DFT results

compound & symmetry & case & method & average volume per atom [Å³ per atom] & experimental value \\
\hline
orthorhombic tungsten phosphide & - & - & MACE-MPA-0 (machine-learned potential) & 14.6 & volume 14.39 Å³/atom (diffraction) \\
InScAl$_3$N$_5$ & R3m & under uniaxial strain of -2.4% in the [0001] direction & r2SCAN+D3(BJ)+SOC & 11.9 & - \\
Sr3VPO8 & R3m & - & HISS & 13.3 & - \\
TaV$_4$ & I4/m & - & BEEF-vdW & 14.5 & - \\
ordered Ga$_{0.5}$Al$_{0.5}$P & P$\bar{4}$m2 & - & PET-OMAD-S (machine-learned potential) & 20.3 & - \\
HgCdC$_4$N$_4$S$_4$ & I$\bar{4}$ & - & PBEsol & 21.4 & - \\
HfPt2Se5Te & P3m1 & -2.4% biaxial strain in the (0001) plane & rVV10 & 24.0 & - \\
Ag3SO4F & P-43m & at 16 GPa & HISS & 12.0 & - \\
Hf$_6$CNO & P312 & under uniaxial strain of -4.5% in the [1$\bar{1}$00] direction & PET-OMAD-S (machine-learned potential) & 14.8 & - \\
WNi$_2$ & Immm & - & r2SCAN+rVV10 & 12.0 & - \\
ordered Sn$_{0.25}$Si$_{0.75}$ & P2/m & - & PBEsol & 23.3 & - \\
AuSeO$_3$ & P$\bar{1}$ & - & rVV10 & 17.0 & - \\
AgIn$_2$ & P4/mmm & - & PBEsol & 22.3 & AgIn2 (I4/mcm): volume 22.17 Å³/atom (diffraction) \\
ScIn3AlN5 & R3m & +1% uniaxial strain along [1-100] & PBEsol & 14.3 & - \\
A15 Nb$_3$Ir & - & +1% (001) biaxial strain & AM05 & 17.1 & unstrained Nb3Ir (Pm-3n): volume 16.92 Å³/atom (diffraction) \\
MnNi & Cmmm & - & MEAM (force field) & 11.7 & MnNi (P4/mmm): volume 11.89 Å³/atom (diffraction) \\
BaCuSeF & P4/nmm & - & PET-MAD-S 1.6 (machine-learned potential) & 20.4 & - \\
ordered Sn$_{0.5}$Si$_{0.125}$Ge$_{0.375}$ & Cm & under uniaxial strain of +0.5% in the [001] direction & PBEsol & 28.2 & - \\
Ti$_2$PtNiGe$_2$ & P$\bar{4}$m2 & - & PBEsol & 16.0 & - \\
Ag$_3$TiRh$_4$ & P4/mmm & - & BEEF-vdW & 15.9 & - \\
Zr3ScV4Ge4 & I4mm & - & SOGGA & 16.3 & - \\
Mg$_2$Al$_2$S$_2$Se$_3$ & P$\bar{3}$m1 & - & HSE06+D3 & 22.0 & - \\
thallous iodide & P2$_1$/m & - & LDA & 35.6 & TlI (Pm-3m): volume 36.99 Å³/atom (diffraction) \\
TiHg & P4/nmm & - & HISS & 18.7 & TiHg (P4/mmm): volume 18.29 Å³/atom (diffraction) \\